Simulation summary

r2SCAN run on V2AlC MAX phase in P63/mmc, C 1s core level, reference: graphite, in space group 194 finished: EB referred to the Fermi level = 282.48 eV, ΔBE = -1.92 eV, initial-state CLS = -0.77 eV, screening correction to the initial-state core-level shift = -1.15 eV
PBEsol run on Gd2SiO5 in P21/c finished: highest infrared-active longitudinal optical mode frequency = 1025 1/cm
r2SCAN+U and HSE06 run on tetragonal trimanganese tetroxide (Mn3O4) in I4_1/a finished: frequency of the strongest IR mode = 476 1/cm, intensity of the strongest IR band = 1715 km/mol, total IR intensity = 4785 km/mol, highest infrared-active longitudinal optical mode frequency = 695 1/cm
r2SCAN run on hexagonal NiDyP in P6_3/mmc finished: root-mean-square displacement of Dy along one axis at 298 K = 0.072 Å, root-mean-square displacement of Ni along one axis at 298 K = 0.076 Å, root-mean-square displacement of P along one axis at 298 K = 0.071 Å
r2SCAN+U+rVV10 run on hexagonal VCsI3 in P6_3/mmc finished: averaged Cs self-IFC = 15 N/m, averaged V self-IFC = 100 N/m, averaged I self-IFC = 54 N/m
HSE06+SOC run on monoclinic Cd2Ge2As3P in C2 finished: intrinsic conductivity normalised by the scattering time τ along the axis of highest σ at 600 K = 0.00077 ×10¹⁸ per Ω m s, intrinsic conductivity normalised by the scattering time τ along the axis of highest σ at 900 K = 0.023 ×10¹⁸ per Ω m s, second-largest eigenvalue of the σ/τ tensor at zero doping and 600 K = 0.00062 ×10¹⁸ per Ω m s, second-largest eigenvalue of the σ/τ tensor at zero doping and 900 K = 0.019 ×10¹⁸ per Ω m s, undoped σ/τ along the least conducting axis at 600 K = 0.00060 ×10¹⁸ per Ω m s, undoped σ/τ along the least conducting axis at 900 K = 0.019 ×10¹⁸ per Ω m s
r2SCAN run on monazite-type yttrium orthophosphate (remark: without LO-TO splitting) finished: highest Γ-point phonon frequency = 1109 1/cm [expt.: YPO4 (I41/amd): highest zone-centre phonon = 1056 cm⁻¹ (295 K, micro-Raman)]
r2SCAN+rVV10 run on AgZnInSe3 in Cm, at 300 K finished: phonon frequency below which 50% of the heat is carried = 32 1/cm, phonon frequency below which 90% of the heat is carried = 87 1/cm